Calculations on Ta2FeCoNi4 [Cmmm] with EAM (force field) yield a B0 of 215 GPa.
Calculations on monoclinic YCuSnSeS2 [Cc, No. 9] with r²SCAN yield a B0 of 43 GPa.
Calculations on Rb2Zn2OSe2 [C2/m] with PBEsol yield a B0 of 31 GPa.
With PBEsol, we obtain for cubic Ba2As [Fm-3m, No. 225] a B0 of 30 GPa.
Calculations on hexagonal KAgTe [P-6m2, No. 187] with PBEsol yield a B0 of 28 GPa.
Calculations on tetragonal ordered AlP0.75As0.25 [P-4m2, No. 115] with PBEsol yield a B0 of 83 GPa.
With PBEsol, we obtain for triclinic CsZnSbBrCl5 [P1, No. 1] a B0 of 15 GPa.
Calculations on tetragonal KAuO [I4/mmm, No. 139] with MACE-MPA-0 (machine-learned potential) yield a B0 of 32 GPa.
With PET-OMat-S (machine-learned potential), we obtain for orthorhombic Ni3IrCo4 [C222, No. 21] a B0 of 177 GPa.
With PET-OMAD-S (machine-learned potential), we obtain for monoclinic InAlGaAs2P [Cm, No. 8] a B0 of 65 GPa.
Calculations on MgSO4 [I41/amd] with r²SCAN yield a B0 of 104 GPa. Experiment gives MgSO4 (Cmcm) a bulk modulus of 64.11 GPa (neutron powder diffraction to 6.4 GPa at room temperature).
With PBEsol, we obtain for orthorhombic ordered GaP0.8Sb0.2 [Imm2, No. 44] a B0 of 76 GPa.
Calculations on cubic ScZrMo4 [F-43m, No. 216] with PBEsol yield a B0 of 188 GPa.
Calculations on orthorhombic LuGaTe3 [Cmc21, No. 36] with rVV10 yield a B0 of 28 GPa.
With PBEsol, we obtain for rhombohedral YNbP2 [R-3m, No. 166] a B0 of 133 GPa.
With PET-MAD-S 1.6 (machine-learned potential), we obtain for monoclinic Ag2Sc2S3Se [C2, No. 5] a B0 of 54 GPa.
Calculations on triclinic Sr2Al4Te5Se3 [P1, No. 1] with r²SCAN yield a B0 of 28 GPa.
With MACE-MPA-0 (machine-learned potential), we obtain for triclinic MgGa2SeSTe2 [P1, No. 1] a B0 of 32 GPa.
Calculations on hexagonal V2InN [P63/mmc, No. 194] with MACE-MPA-0 (machine-learned potential) yield a B0 of 111 GPa.
With rVV10, we obtain for W3TiSe4Te4 [Pmm2] a B0 of 42 GPa.
Calculations on cubic YSc3P4 [Pm-3m, No. 221] with vdW-DF3-opt1 yield a B0 of 99 GPa.
Calculations on Ca3BPO3 [P63/mmc] with MACE-MPA-0+D3(BJ) (machine-learned potential) yield a B0 of 64 GPa.
Calculations on monoclinic In2GaAsSb2 [Cm, No. 8] with PBEsol yield a B0 of 60 GPa.
Calculations on monoclinic AuCuZn4 [C2/m, No. 12] with PET-OMat-S (machine-learned potential) yield a B0 of 99 GPa.